First-principles data

* Pd₄SeO₃ (space group I-42m): DFT-PBEsol formation energy -0.35 eV per atom
* CsFe₂As₂ (space group I4/mmm): DFT-r2SCAN calculated band gap 0.00 eV [experiment: band gap = 0 eV (a metal, no gap)]
* (11-20)-oriented Sn₄GeSeTe₄ surface (space group R3m), 4.4 Å thick layer: DFT-PBE mean distance to the nearest neighbour 2.869 Å, distance between the film's outermost nuclei 2.264 Å, shortest distance between two atoms 2.568 Å
* WSi₂, (0001)-oriented film, t ≈ 9 Å, outermost Si atoms replaced with Cu: DFT-PBEsol density of states within about 0.2 eV of the Fermi level 0.695 states/eV per atom
* Y₃Ti₃Al₂C₂ (space group P4mm), neutral Al vacancy (8-fold site), 30-atom supercell: DFT-PBE density of states within about 0.4 eV of the Fermi level 0.831 states/eV per atom
* CaMg₃H₈ (space group Immm), Ga at the Mg position (site 1 of 2), substituted fraction x = 1/6: DFT-r2SCAN lattice constant a 6.200 Å, lattice constant b 6.492 Å, lattice constant c 6.709 Å, mean distance from the doped site to its 6 nearest neighbours 1.881 Å, change in volume per atom -0.486 %
* (001)-oriented Cu2Sb-type MnAlGe surface, 11.7 Å thick layer: DFT-PBEsol density of states within about 0.2 eV of the Fermi level 0.562 states/eV per atom, spin polarisation near the Fermi level -9.59 %, largest spin moment on one atom 2.025 μB
* (001)-oriented TiN surface, 12.6 Å thick layer: PET-MAD-S 1.6 (machine-learned potential) surface energy 1.31 J/m²
* Hf₂ZrSe₃Te₃, As at the Te position (site 1 of 3) in a sheet, dopant: As, 16.7%: DFT-PBE density of states within about 0.4 eV of the Fermi level 0.203 states/eV per atom
* NaZnSb, (100) film, about 9 Å thick: DFT-PBE ionization potential 3.45 eV
* SnSi5 (space group I-4m2): DFT-PBEsol formation energy 0.09 eV per atom
* Ru₂RhPt (space group P3m1): DFT-r2SCAN density of states within about 0.4 eV of the Fermi level 1.142 states/eV per atom